DFT-PBEsol predicts that α-quartz SiO2 in P3221 has a calculated density of 2.595 g/cm³, a mean nearest-neighbour distance of 1.621 angstrom, a lattice constant a of 4.948 angstrom, a c lattice constant of 5.441 angstrom and a smallest separation between any silicon atom and another atom of 1.621 angstrom. Experiment gives it a density of 2.65 g/cm³ (β-quartz (low-temperature form, trigonal), 293 K) and a = 4.913, c = 5.405 Å (alpha-quartz, powder XRD).

DFT-PBEsol predicts that trigonal SiGe in P3m1, trigonal (+2% uniaxial strain along [0001], other dimensions held) has a calculated energy gap of 0.33 eV. Experiment gives Si0.5Ge0.5 (alloy, amorphous) an optical gap of 1.45 eV (film, hydrogenated a-Si,Ge:H, about 50 at.% Ge, glow discharge, Tauc plot).